{"compound": "hexagonal HgScAu2Si2", "space_group": "P-6m2", "method": "HSE06 hybrid DFT", "bulk modulus B [GPa]": 99}
{"compound": "Cd3MgSeTe3", "space_group": "R3m", "method": "DFT (PBEsol)", "bulk modulus B [GPa]": 42}
{"compound": "orthorhombic WPd2", "space_group": "Immm", "method": "HSE06 hybrid DFT", "bulk modulus B [GPa]": 268}
{"compound": "LuAlO3", "space_group": "P21/m", "method": "PET-OMAD-S (machine-learned potential)", "bulk modulus B [GPa]": 117}
{"compound": "rhombohedral Ca2SbI", "space_group": "R-3m", "method": "PET-OMAD-S (machine-learned potential)", "bulk modulus B [GPa]": 27}
{"compound": "orthorhombic MnFeCo2Ni8", "space_group": "Fmm2", "method": "MACE-MPA-0 (machine-learned potential)", "bulk modulus B [GPa]": 194}
{"compound": "WAu5", "space_group": "R32", "method": "DFT (PBEsol)", "bulk modulus B [GPa]": 202}
{"compound": "WRuIr2", "space_group": "Amm2", "method": "PET-OMat-S (machine-learned potential)", "bulk modulus B [GPa]": 326}
{"compound": "tetragonal ordered PdIn0.5Ga0.5", "space_group": "P4/mmm", "method": "HISS", "bulk modulus B [GPa]": 145}
{"compound": "trigonal BaYPd2Ga2", "space_group": "P-3m1", "method": "DFT (PBEsol)", "bulk modulus B [GPa]": 64}
{"compound": "hexagonal ZrNi6Si4", "space_group": "P-6m2", "method": "DFT (PBEsol)", "bulk modulus B [GPa]": 206}
{"compound": "tetragonal Sr2ZnSe2F2", "space_group": "P-4m2", "method": "SevenNet-l3i5 (machine-learned potential)", "bulk modulus B [GPa]": 53}
{"compound": "trigonal Rb3ClBr2", "space_group": "P-3m1", "method": "DFT-LDA", "bulk modulus B [GPa]": 21}
{"compound": "orthorhombic InGa2AlSb3As", "space_group": "Amm2", "method": "PET-MAD-S 1.6 (machine-learned potential)", "bulk modulus B [GPa]": 50}
{"compound": "rhombohedral Nb2Ti3Ir", "space_group": "R-3m", "method": "DFT (PBEsol)", "bulk modulus B [GPa]": 180}
{"compound": "PbScO2F", "space_group": "P21/m", "method": "SevenNet-0 (machine-learned potential)", "bulk modulus B [GPa]": 31}
{"compound": "tetragonal Y4Pt3Pd", "space_group": "P4/mmm", "method": "PET-OMat-S (machine-learned potential)", "bulk modulus B [GPa]": 104}
{"compound": "orthorhombic MgHgZn2O4", "space_group": "Pmm2", "method": "DFT (PBEsol)", "bulk modulus B [GPa]": 123}
{"compound": "orthorhombic Al3P2As", "space_group": "Imm2", "method": "GFN1-xTB (tight binding)", "bulk modulus B [GPa]": 69}
{"compound": "Co2WAl", "space_group": "P4/mmm", "method": "PET-OMAD-S (machine-learned potential)", "bulk modulus B [GPa]": 226}
{"compound": "trigonal Cd3ZnS3Te", "space_group": "P3m1", "method": "BEEF-vdW", "bulk modulus B [GPa]": 45}
{"compound": "ScF3", "space_group": "R-3c", "expt.": "ScF3 (Pm-3m): bulk modulus = 60 GPa (powder, high-pressure diffraction in silicone oil)", "method": "DFT (PBEsol)", "bulk modulus B [GPa]": 29}
{"compound": "trigonal Bi4S4ICl3", "space_group": "P3m1", "method": "PET-OMat-S+D3(BJ) (machine-learned potential)", "bulk modulus B [GPa]": 20}
{"compound": "rhombohedral Lu2Y2GaN5", "space_group": "R-3m", "method": "PBE0", "bulk modulus B [GPa]": 185}